First-principles data

At the HSE06 hybrid DFT level, GaNbSc [P4/nmm, tetragonal] (remark: without LO-TO splitting) shows a highest optical phonon frequency at Γ of 270 cm^-1.

At the HISS level, CuPt₂ [I4/mmm, tetragonal] shows a DOS near E_F (about ±0.2 eV) of 0.585 states/eV per atom and a Fermi velocity averaged over the Fermi surface of 6.408 10⁵ m/s.

According to r2SCAN meta-GGA, Hg₄CdSeTe₄ [R3m, rhombohedral] (remark: without LO-TO splitting) has a highest optical phonon frequency at Γ of 177 cm^-1.

According to r2SCAN meta-GGA, AlInHgTe₄ [I4̄, tetragonal] has a V/N of 34.9 Å³ per atom.

According to r2SCAN meta-GGA, PtCdH₆ [R3̄, rhombohedral] (remark: without LO-TO splitting) has a highest optical phonon frequency at Γ of 2175 cm^-1.

In the lab, unstrained InCu2Sc (Fm-3m) shows a volume of 16.09 Å³/atom (diffraction). At the r2SCAN meta-GGA level, L21 InCu₂Sc ((001)-plane biaxial strain: -1%) shows a V/N of 16.0 Å³ per atom.

According to r2SCAN+rVV10, Pt₃W [P6₃/mmc, hexagonal] has a V/N of 15.1 Å³ per atom.

According to DFT (PBEsol), thorium nitride fluoride (ThNF) [R3̄m, rhombohedral] ((0001)-plane biaxial strain: +2.25%) has a strain energy per atom of 13.01 meV per atom and a direction-averaged in-plane stress σ_ip (positive for tension) of 5.826 GPa.